Computed values

Calculations on trigonal HfWSi [P3m1] with PBE yield a mean atomic volume of 18.0 Å^3/atom.

Calculations on trigonal B₂NP [P3m1] (+0.8% uniaxial strain along [1-100]) with PBEsol yield a mean atomic volume of 8.7 Å^3/atom.

When MgTl (Pm-3m) is measured, the volume is 23.88 Å³/atom (diffraction). Calculations on B2 MgTl with r²SCAN yield a mean atomic volume of 23.9 Å^3/atom.

Calculations on tetragonal InSn₃ [I4/mmm] with PBE+D3(BJ) yield a mean atomic volume of 27.3 Å^3/atom.

In experiments on unstrained ScAuGe (P63mc), the volume is 18.34 Å³/atom (diffraction). With PBEsol, we obtain for ScAuGe [P63mc] (+1% biaxial strain in the (0001) plane) a mean atomic volume of 18.4 Å^3/atom.

As measured, VMn (Pm-3m) has a volume of 12.19 Å³/atom (diffraction). Calculations on CsCl-type VMn with PBE yield a mean atomic volume of 11.9 Å^3/atom.

With TPSS, we obtain for rhombohedral AlBAs₂ [R3m] (at 15 GPa) a mean atomic volume of 16.2 Å^3/atom.

Measurements on BP (F-43m) find a volume of 11.68 Å³/atom (diffraction). Calculations on zinc-blende boron phosphide [F4̄3m] with r²SCAN yield a mean atomic volume of 11.6 Å^3/atom.